DFT results

## Sr2TaSnO6 [No. 123]
PBE results
volume: 14.3 Å³ per atom

## 8H-ZnS [P63mc], +2% uniaxial strain along [0001]
r2SCAN results
volume: 19.8 Å³ per atom
expt.: unstrained ZnS (8-layer polytype, P63mc): volume = 19.71 Å³/atom (diffraction)

## C14 Laves phase TiFe2
RPBE results
remark: doubtful
volume: 13.2 Å³ per atom
expt.: volume = 12.89 Å³/atom (diffraction)

## Pt7GeSi [No. 156]
MACE-MPA-0 (machine-learned potential) results
volume: 15.8 Å³ per atom

## ordered Hf0.5Zr0.5Ge0.5Si0.5O4 [No. 2]
LDA results
volume: 10.4 Å³ per atom

## Y3LuO6 [No. 146], under biaxial strain of +3.6% in the (0001) plane
MACE-MPA-0 (machine-learned potential) results
volume: 15.2 Å³ per atom

## ordered Ga0.5Al0.5P [No. 160], under biaxial strain of -1.2% in the (0001) plane
LDA results
volume: 19.5 Å³ per atom

## CrFe2Al [Fm-3m]
PBEsol results
volume: 11.0 Å³ per atom

## Rb2KFeF6 [Fm-3m]
PBEsol results
volume: 17.3 Å³ per atom
expt.: volume = 17.44 Å³/atom (293 K, diffraction)

## Be2LuN2Cl [No. 187]
PBE results
volume: 11.5 Å³ per atom

## HfGeO4 [I41/a], +2.25% uniaxial strain along [110]
PBE results
volume: 10.7 Å³ per atom
expt.: unstrained HfGeO4 (I41/a): volume = 10.34 Å³/atom (diffraction)

## GeWO5 [No. 107]
PBEsol results
volume: 16.1 Å³ per atom

## B2 CoAl [No. 221]
AM05 results
volume: 11.2 Å³ per atom

## HfSiC2 [P63mc]
vdW-DF-cx results
volume: 13.2 Å³ per atom

## TaWNbP3 [No. 8]
PET-OMAD-S (machine-learned potential) results
volume: 15.0 Å³ per atom

## Hf4ZrN5 [Immm], +1% biaxial strain in the (001) plane
r2SCAN results
volume: 11.7 Å³ per atom